When B4AsP3 (Pmn21) is calculated with HSE06, the calculated minimum direct band gap is 1.84 eV and the bandgap calculated with spin–orbit coupling (SOC) is 1.66 eV.
When Ba2Sr2O(O2)3 (P4/mmm) is calculated with HSE06, the calculated minimum direct band gap is 3.40 eV, the bandgap calculated with spin–orbit coupling (SOC) is 3.37 eV, the density ρ is 5.25 g cm⁻³ and the energy above the convex hull of competing phases is 57 meV per atom.
Experiment gives LiGaTe2 (I-42d) a band gap of 2.41 eV. We ran r2SCAN+rVV10 on chalcopyrite lithium gallium telluride and found that its calculated minimum direct band gap is 2.23 eV.
We ran HSE06 on Na3Zn4InF12 (Im-3) and found that its calculated minimum direct band gap is 5.07 eV and its bandgap calculated with spin–orbit coupling (SOC) is 4.86 eV.
When Mg2ZnO3 (Immm) is calculated with HSE06, the calculated minimum direct band gap is 5.38 eV, the density ρ is 4.75 g cm⁻³ and the energy above the convex hull of competing phases is 40 meV per atom.
Measurements on K2O (Fm-3m) find a density of 2.35 g/cm³. When K2O (potassium monoxide) (R-3m) is calculated with HSE06+D3, the calculated minimum direct band gap is 2.11 eV, the density ρ is 2.02 g cm⁻³ and the energy above the convex hull of competing phases is 165 meV per atom.
We ran r2SCAN+rVV10 on La2Po2O7 (Fd-3m) and found that its calculated minimum direct band gap is 2.27 eV.
We ran HSE06 on BeSiSb2 (I-42d) and found that its calculated minimum direct band gap is 1.33 eV.